Calculated properties

We ran HSE06 hybrid DFT on A15 Nb3Si (Pm-3n) and found that its volume is 16.4 Å³ per atom. Measurements on Nb3Si (Pm-3m) find a volume of 18.79 Å³/atom (diffraction).

We ran r2SCAN meta-GGA on rock-salt aluminium antimonide and found that its theoretical band gap is 0.00 eV. As measured, AlSb (sphalerite, F-43m) has a band gap of 1.58 eV (300 K, indirect).

We ran r2SCAN meta-GGA on Zr4Ag3AuZn4 (Imm2) and found that its density of states within about 0.4 eV of the Fermi level is 0.543 states/eV per atom, its highest zone-centre vibration of the computed cell is 229.3 cm⁻¹ and its energy of mixing from ZrAgZn and ZrAuZn in the P-6m2 structure is -1.166 meV/atom.

When Ti2InN (R3m) is calculated with SevenNet-l3i5 (machine-learned potential), the volume is 14.6 Å³ per atom.